Calculated properties

NiCu₂Ag (P4/mmm, No. 123)
functional: PET-OMat-S (machine-learned potential)
energy of formation: 0.13 eV per atom

MgSnSe₂ (P4/nmm, No. 129)
functional: LDA
remark: doubtful: it includes the strain energy of another functional's geometry
energy of formation: -0.56 eV per atom

AgAu7 (Fm-3m)
functional: r2SCAN
energy of formation: -0.03 eV per atom

CsAsCl₄ (Cmmm, No. 65)
functional: r2SCAN
energy of formation: -1.16 eV per atom

MoPtS₃Se (Pm, No. 6)
functional: r2SCAN+rVV10
energy of formation: -0.50 eV per atom

Ni₂InAs (Pmn2₁, No. 31)
functional: r2SCAN
energy of formation: -0.25 eV per atom

AuIn₃Sn₄ (C2/m, No. 12)
functional: LDA
remark: doubtful: it includes the strain energy of another functional's geometry
energy of formation: 0.04 eV per atom

ilmenite-type SnTiO3 (R-3)
functional: PBE
remark: doubtful: it includes the strain energy of another functional's geometry
energy of formation: -2.34 eV per atom

Zr₂NO (R3̄m, No. 166)
functional: PBEsol
energy of formation: -2.29 eV per atom

ordered Hf₀.₅Ti₀.₅O₂ (C2/m, No. 12)
functional: r2SCAN
remark: doubtful: it includes the strain energy of another functional's geometry
energy of formation: -3.52 eV per atom
lab value: HfTiO4 (orthorhombic alpha-PbO2 type, disordered, Pbcn): formation enthalpy = -2034 kJ/mol (powder, 298 K, oxide-melt solution calorimetry with tabulated oxide enthalpies)

MnMoGe2 (P21)
functional: LDA
remark: doubtful: it includes the strain energy of another functional's geometry
energy of formation: -0.08 eV per atom

Sr₂HfRuO₆ (I4/m, No. 87)
functional: LDA
remark: doubtful: it includes the strain energy of another functional's geometry
energy of formation: -3.00 eV per atom